Calculated properties

r2SCAN+rVV10 run on orthorhombic CsTiOF3 (Pmmm) finished: theoretical density = 4.38 g/cc, cohesion energy = 5.33 eV/atom
r²SCAN run on cubic TcIrSi2 (Fm-3m) finished: theoretical density = 11.28 g/cc, formation energy with respect to competing phases = 60 meV atom⁻¹, cohesion energy = 6.25 eV/atom, DOS at the Fermi level = 0.14 per eV per atom
AMSET without the carriers' screening of phonons (r2SCAN's bands fitted to HSE06's, with spin-orbit coupling) run on La2SbH3 (P-3m1), temperature: 300, bands: hse06, carriers: holes, doping: 19 finished: polar optical phonon scattering rate of holes in the pure crystal at 300 K = 19.9 per ps
GGA-PBEsol run on KCo2As2 (I4/mmm) finished: theoretical density = 5.48 g/cc, DOS at the Fermi level = 0.38 per eV per atom
r²SCAN run on orthorhombic CaBr2 (Pnma) finished: theoretical density = 3.95 g/cc, formation energy with respect to competing phases = 76 meV atom⁻¹, cohesion energy = 3.82 eV/atom [measured: CaBr2 (Pnnm): density = 3.38 g/cm³ (298 K), cohesive energy = 263.8 kcal/mol, or 3.813 eV per atom (298 K)]
r²SCAN run on Al2UO6 (P-31m) finished: theoretical density = 6.87 g/cc, formation energy with respect to competing phases = 14 meV atom⁻¹, cohesion energy = 6.56 eV/atom
r²SCAN run on monoclinic PdZr2SeS3 (Pm) finished: m*_e along the lightest axis = 0.43 m₀, electron effective mass in the heaviest direction = 1.08 m₀, electron density-of-states effective mass = 0.85 m₀, interband spacing to the next-higher band at the electron band edge = 0.20 eV, smallest vertical gap to the next band up among states near the conduction band edge = 0.12 eV, effective hole mass m_h* along the direction of smallest mass = 0.49 m₀
r²SCAN run on SrLa2Sc2O7 (I4/mmm) (remark: without LO-TO splitting) finished: ω_max(Γ) = 705 cm-1
r²SCAN run on monoclinic KBSe2 (C2/c) finished: high-frequency dielectric constant = 4.16
r²SCAN run on orthorhombic ScNi (Cmcm) finished: atomic volume = 15.8 Å3/atom [measured: ScNi (Pm-3m): volume = 15.94 Å³/atom (diffraction)]
HSE06 run on tetragonal K2TiNiAs2 (P-4m2) finished: theoretical electronic band gap = 0.58 eV
r2SCAN+D4 run on monoclinic LuOI (C2/m) finished: formation energy = -2.95 eV/atom
r2SCAN+rVV10 run on tetragonal LaOsPtSi2 (I-4m2) finished: atomic volume = 17.7 Å3/atom
the Bethe-Salpeter equation (on r2SCAN's bands, from G0W0's gap) run on orthorhombic Cs2GeP2O7 (Pba2), gap: G0W0 finished: theoretical optical gap (first bright exciton, based on the G₀W₀ band gap) = 5.86 eV
r2SCAN, for the best-conducting or the mean polarisation run on hexagonal BaCu2Zn3 (P6/mmm) finished: lowest plasmon energy (best-conducting or mean polarization) = 10.36 eV
HSE06 run on tetragonal Th2O3Te (P4/nmm) finished: theoretical electronic band gap = 1.80 eV
PBEsol with the coupling to phonons run on trigonal BaGeSi (P3m1) finished: electronic specific heat coefficient γ = 2.20 mJ/(mol K²)
r2SCAN+rVV10 run on hexagonal PrPt6B2 (P6/mmm) finished: formation energy = -0.70 eV/atom
r²SCAN run on SrHf(PO4)2 (C2/m) finished: atomic volume = 13.9 Å3/atom
r2SCAN+D4 run on Cd(OH)2 (P-3m1) finished: atomic volume = 9.8 Å3/atom [measured: Cd(OH)2 (Cm): volume = 9.85 Å³/atom (diffraction)]
r2SCAN+D4 run on trigonal Nb3SeBr7 (P3m1) finished: theoretical electronic band gap = 0.91 eV
r²SCAN run on hexagonal NaSnN (P6_3mc) finished: theoretical density = 4.95 g/cc, formation energy with respect to competing phases = 1 meV atom⁻¹, cohesion energy = 3.22 eV/atom
r2SCAN+U+rVV10, averaged at 300 K run on Cs2CdVBr6 (Fm-3m) finished: direction-averaged hole mass = 4.41 m₀
r2SCAN, of the electrons alone, at long wavelengths run on tetragonal CaBrCl (P4/nmm) finished: RI = 1.853, double refraction = 0.009